At the r2SCAN meta-GGA level, In2Ga4AsP3Sb2 in C2 shows a lattice parameter a of 5.839 Å, a b of 17.70 Å, a lattice parameter c of 5.839 Å, a density of 5.062 g/cm3, an average nearest-neighbor distance of 2.477 Å and a cell angle beta (conventional cell) of 90.43 deg.
At the HSE06 hybrid DFT level, TaNb2Mo5 in I4/mmm (remark: without LO-TO splitting) shows a highest phonon wavenumber at q = 0 (without LO–TO splitting) of 271 1/cm.
At the DFT (PBEsol) level, Pb3HgS4 in P4/mmm shows a lowest zone-centre optic mode frequency (negative when imaginary) of -29.94 1/cm.
At the r2SCAN meta-GGA level, In5PSb4 in R3m (-1.5% biaxial strain in the (0001) plane) shows a mean density of states in a window of roughly ±0.2 eV centred on EF of 0.036 states/eV per atom, a strain energy of 4.662 meV/atom and an average in-plane stress (tensile positive) of -1.532 GPa.
According to r2SCAN+rVV10, Mn3Sn in Pm-3m (remark: not the ground state) has an average volume per atom of 16.3 Å³/atom. In experiments on Mn3Sn (P63/mmc), the volume is 15.77 Å³/atom (diffraction).
At the RPA@r2SCAN level, anticotunnite dilithium oxide (remark: doubtful: it includes the strain energy of another functional's geometry) shows a total energy with respect to the Fm-3m structure of 85.35 meV/atom.
According to DFT-LDA, carbon dioxide in Pa-3 has an average volume per atom of 12.1 Å³/atom. When it is measured, the volume is 14.82 Å³/atom (150 K, diffraction).
According to PBE0, tetragonal barium lead oxide ((100)-plane biaxial strain: +2%) (remark: doubtful) has a calculated Eg^dir of 1.128 eV.
According to DFT (PBEsol), Ta2NiAl3 in P63/mmc has an E_form of -0.47 eV atom⁻¹.
According to r2SCAN meta-GGA, Sn3Pb3S2Se4 in C2 ((010)-plane biaxial strain: +0.5%) has an average volume per atom of 28.0 Å³/atom.
According to HISS, AlB2P2Sb in P3m1 has a K0 of 118 GPa.
At the HSE06 hybrid DFT level, BaSrPtI in P21/m shows a mean density of states in a window of roughly ±0.4 eV centred on EF of 0.361 states/eV per atom and a Sr2PtI–Ba2PtI mixing energy (P21/m endmembers as reference) of -22.14 meV/atom.